Y3O (yttrium oxide) [#167] was studied in PET-OMAD-S (machine-learned potential), where its mean atomic volume equals 22.2 Å³/atom.

Within DFT-HSE06, InAlP2 (indium aluminum phosphide) [#59] is found to have a mean atomic volume of 18.3 Å³/atom.

Within DFT (LDA), the Ta-W compound TaW3 [#123] is found to have a mean atomic volume of 15.7 Å³/atom.

Within r²SCAN+rVV10, PtHfSSe3 [#156] (at 1.5 GPa) is found to have a mean atomic volume of 22.0 Å³/atom.

Ba2CaTe3 (barium calcium telluride) [#164] was studied in DFT-PBEsol, where its mean atomic volume equals 38.1 Å³/atom.

Within PET-OMat-S+D3(BJ) (machine-learned potential), ZrSn2S4Se2 [P3m1] (at 4 GPa) is found to have a mean atomic volume of 21.2 Å³/atom.

Within DFT (LDA), double perovskite Sr2AlTaO6 [Fm-3m] (+1.2% uniaxial strain along [001]) is found to have a mean atomic volume of 11.5 Å³/atom.

CdAlIr4Sr4Si2 [#107] was studied in DFT-r2SCAN, where its mean atomic volume equals 24.1 Å³/atom.

Ga2LuAlS6 (gallium lutetium aluminum sulfide) [#146] was studied in DFT-PBEsol, where its mean atomic volume equals 19.1 Å³/atom.

Within DFT-HSE06, the Sc-Ir-Ga compound ScIrGa2 [#63] is found to have a mean atomic volume of 16.9 Å³/atom.

Within DFT-PBEsol, MgBeZn2S4 (magnesium beryllium zinc sulfide) [#156] is found to have a mean atomic volume of 18.7 Å³/atom.

When C2HgN2S2 (C2/m) is measured, the volume is 20.12 Å³/atom (diffraction). C2HgN2S2 [#12] was studied in HSE06+D3, where its mean atomic volume equals 20.7 Å³/atom.

TiTaGaC (titanium tantalum gallium carbide) [#164] was studied in DFT-PBEsol, where its mean atomic volume equals 13.7 Å³/atom.

Within DFT-PBEsol, SnSi4O9 [C2] is found to have a mean atomic volume of 11.1 Å³/atom.

Measurements on AgAlSe2 (I-42d) find a volume of 23.83 Å³/atom (diffraction). silver aluminium diselenide (AgAlSe2) [#31] was studied in MS1, where its mean atomic volume equals 25.0 Å³/atom.

CaCu4As2 [R-3m] was studied in DFT-r2SCAN, where its mean atomic volume equals 15.9 Å³/atom.

Within r²SCAN+rVV10, CdHgSeTe [P-6m2] is found to have a mean atomic volume of 33.6 Å³/atom.

Experimentally, InP (F-43m) has a volume of 25.03 Å³/atom (diffraction). indium monophosphide (InP) [#136] was studied in DFT-PBEsol, where its mean atomic volume equals 26.8 Å³/atom.

In4N2PAs [#82] (-1.5% biaxial strain in the (001) plane) was studied in r²SCAN+rVV10, where its mean atomic volume equals 20.2 Å³/atom.

Within DFT-r2SCAN, GaAlAu4Mg2Ca2 [#21] is found to have a mean atomic volume of 21.1 Å³/atom.

Within DFT-PBEsol, ZnSrTeO5 [#15] is found to have a mean atomic volume of 13.6 Å³/atom.

Within PET-OMat-S (machine-learned potential), SnPb3Se3Te [#160] (-1% biaxial strain in the (0001) plane) is found to have a mean atomic volume of 30.5 Å³/atom.

Within DFT (LDA), RbAu3Si (rubidium gold silicide) [#160] (+0.5% biaxial strain in the (11-20) plane) is found to have a mean atomic volume of 22.3 Å³/atom.

Ga7As3Sb4 [#160] was studied in DFT-r2SCAN, where its mean atomic volume equals 26.2 Å³/atom.

In the lab, unstrained RhSn2 (I4/mcm) shows a volume of 19.37 Å³/atom (diffraction). the Rh-Sn compound RhSn2 [#225] (+2% biaxial strain in the (001) plane) was studied in N12, where its mean atomic volume equals 21.5 Å³/atom.

ScPdP (scandium palladium phosphide) [#189] was studied in r²SCAN+rVV10, where its mean atomic volume equals 15.7 Å³/atom.

Experimentally, unstrained Ta2Se (P4/nmm) has a volume of 18.67 Å³/atom (diffraction). Within rVV10, Ta2Se (tantalum selenide) [#129] (+3% biaxial strain in the (001) plane) is found to have a mean atomic volume of 20.5 Å³/atom.

AgZn2InO4 [I-42m] was studied in DFT-r2SCAN, where its mean atomic volume equals 13.8 Å³/atom.

In the lab, unstrained Ni2V (Immm) shows a volume of 11.57 Å³/atom (diffraction). Within DFT-PBEsol, Pt2Mo-type Ni2V (+0.8% biaxial strain in the (010) plane) is found to have a mean atomic volume of 11.0 Å³/atom.

InLuOS [#67] was studied in DFT-r2SCAN, where its mean atomic volume equals 19.2 Å³/atom.

Within PET-OMAD-S (machine-learned potential), La4Se3S [#221] is found to have a mean atomic volume of 26.7 Å³/atom.

RaBaSe2 [R-3m] was studied in DFT-HSE06, where its mean atomic volume equals 38.1 Å³/atom.